InAlN2O8 in C2 | GGA-PBE | computed smallest direct gap 3.369 eV
W2S3Se in P-6m2, P-6m2 order with 15% unlike pairs | PET-OMat-S+D3(BJ) (machine-learned potential) | volume 18.2 Å³/atom
SiZr2TiO8 in C2/m | GGA-PBE | mean electron effective mass 1.01 m_e
PtZrSSe3, two-dimensional structure, +1.5% biaxial strain in its plane | GGA-PBE | energy relative to the unstrained cell 3.825 meV/atom | mean in-plane stress, positive in tension 1.144 N/m
CoAg3 in Pmm2, +1.5% uniaxial strain along [100] | GGA-PBEsol | computed band gap 0.00 eV
Zr4GeAlC2 in P-6m2 | SevenNet-l3i5 (machine-learned potential) | formation energy -0.78 eV/atom
cubic barium metatitanate in Pm-3m, +1% uniaxial strain along [110], other dimensions held | rigid-ion Morse (force field) | lowest optical phonon at the zone centre (negative if imaginary) 185.7 cm⁻¹
Ge2Si in C2/m, +1% biaxial strain in the (001) plane | B3PW91 | computed smallest direct gap 1.885 eV
AlGaB2As4 in P-42m, on the lattice of AlGaB2P4 | DFT-LDA (remark: without LO-TO splitting) | highest zone-center phonon frequency 698 cm-1
Cs2Nb2I3Br3 in Amm2, +0.5% biaxial strain in the (001) plane | HSE06@PBE | computed smallest direct gap 1.639 eV
La2Si2O7 (lanthanum pyrosilicate) in Fd-3m, -0.8% uniaxial strain along [001] | GGA-PBE | volume 11.6 Å³/atom; vs lab value: unstrained La2Si2O7 (P-1): volume = 13.17 Å³/atom (diffraction)
orthorhombic silicon(IV) sulfide, +2.4% biaxial strain in the (001) plane | HSE06@PBE | computed band gap 3.82 eV
Ta3NbS4Se4 in P3m1 | optB88-vdW | computed band gap 0.00 eV
Ge2Si9C in P3m1 | GFN1-xTB (tight binding) | elastic constant C44 30.81 GPa
Au2Ag3Pd3In2 in Pm, Pm order with 58% unlike pairs | WC | computed band gap 0.00 eV
PMnO3 in P4mm, at 5 GPa | GGA-PBEsol | density of states within about 0.2 eV of the Fermi level 0.451 states/eV per atom | spin polarisation near the Fermi level -13.60 % | largest spin moment on one atom 2.438 μB
Sr2Mn2O5 in P4/mmm, spins ferromagnetic | DFT-LDA | formation energy -2.55 eV/atom
Ba3ZrNb2O9 in P4/mmm | MACE-MPA-0 (machine-learned potential) | formation energy -3.06 eV/atom
CSi7 in Amm2, -1.2% biaxial strain in the (100) plane | r²SCAN | volume 17.1 Å³/atom
CoNi6O8 in I4/mmm | r²SCAN | net magnetic moment 0.00 μB/atom
SrFe5O8 in P4/m | PBE+U | lattice constant a 7.845 Å | lattice constant c 3.371 Å
ordered Nb0.5Ta0.5Co3 in P4/mmm | DFT-LDA | volume 11.3 Å³/atom
ordered Ga0.8Al0.2N in I-4m2 | MACE-MPA-0+D3(BJ) (machine-learned potential) | volume 11.2 Å³/atom
MgCdZnO3 in Cm, +1% uniaxial strain along [001] | GGA-PBEsol | energy relative to the unstrained cell 0.113 meV/atom | uniaxial stress, positive in tension 0.452 GPa
In2AlAs2Sb in P3m1, at 3 GPa | GGA-PBEsol | volume 27.1 Å³/atom
4H-carborundum, at 4 GPa | PBE0@PBE | computed band gap 3.81 eV; vs lab value: SiC (4H, P63mc) at ambient pressure: band gap = 3.26 eV (300 K)
TiW in Cmmm | revPBE | volume 16.4 Å³/atom
VSnS4 in P2/m, +1.6% uniaxial strain along [001] | DFT-LDA | volume 18.8 Å³/atom
Eu2NiIn8 in P4/mmm | PBE+U | formation energy -0.30 eV/atom
AlOCl (aluminum chloride oxide), two-dimensional structure | GGA-PBEsol | mean distance to the nearest neighbour 2.012 Å | height between the outermost atoms 5.000 Å | lattice constant a 3.139 Å | lattice constant b 3.638 Å | mean distance from the Al site to its 2 nearest neighbours 1.870 Å
Y3InN4 in R-3m | r²SCAN | elastic constant C33 328.5 GPa | elastic constant C44 91.66 GPa | Poisson's ratio (Hill average) 0.248 | longitudinal speed of sound in a polycrystal 6.952 km/s | transverse speed of sound in a polycrystal 4.024 km/s | elastic Debye temperature 550.0 K
Ba2ScNbO6 in Amm2 | MACE-MPA-0 (machine-learned potential) | formation energy -3.17 eV/atom